Computed values

* SrV2O5 (Pmmn, No. 59), iron incorporated on the vanadium sublattice (Fe_{V}), on 1 of 8 sublattice sites: r2SCAN (remark: doubtful: the moment doesn't fit the electron count, so bands are partly filled on this k-mesh) calculated widest DOS gap near the Fermi level EF 0.752 eV, calculated E_LUMO − E_HOMO 0.000 eV
* SrI2 (Pbca, No. 61): HSE06 calculated widest DOS gap near the Fermi level EF 4.878 eV, calculated E_LUMO − E_HOMO 4.878 eV
* MgB7 (C2/m, No. 12), phosphorus incorporated on the boron sublattice (PB) (site 1 of 5), on 1 of 56 sublattice sites: HSE06 calculated widest DOS gap near the Fermi level EF 0.990 eV, calculated E_LUMO − E_HOMO 0.526 eV [expt.: undoped MgB7 (Imma): band gap = 1.9 eV (single crystal, UV-vis spectroscopy)]
* MgZn5SSe5 (Cm, No. 8): HSE06 calculated widest DOS gap near the Fermi level EF 2.562 eV, calculated E_LUMO − E_HOMO 2.562 eV
* Cs2PtP2 (Cmcm, No. 63), neutral missing cesium atom (VCs) (14-fold site), 30-atom simulation cell: r2SCAN+D3(BJ) (remark: doubtful: the moment doesn't fit the electron count, so bands are partly filled on this k-mesh) calculated widest DOS gap near the Fermi level EF 1.247 eV, calculated E_LUMO − E_HOMO 0.000 eV
* Mg4Zn4S5Se3 (P3m1, No. 156), neutral missing selenium atom (VSe) (site 3 of 3), 48-atom simulation cell: PBEsol calculated widest DOS gap near the Fermi level EF 1.524 eV, calculated E_LUMO − E_HOMO 1.524 eV
* AgTl2I3 (R-3, No. 148): PBEsol calculated widest DOS gap near the Fermi level EF 2.064 eV, calculated E_LUMO − E_HOMO 2.064 eV
* Ga2Se3 (I41md, No. 109), bismuth incorporated on the selenium sublattice (BiSe) (3-fold site), on 1 of 24 sublattice sites: HSE06 calculated widest DOS gap near the Fermi level EF 1.545 eV, calculated E_LUMO − E_HOMO 0.000 eV [expt.: undoped Ga2Se3 (phase not stated): band gap = 1.9 eV]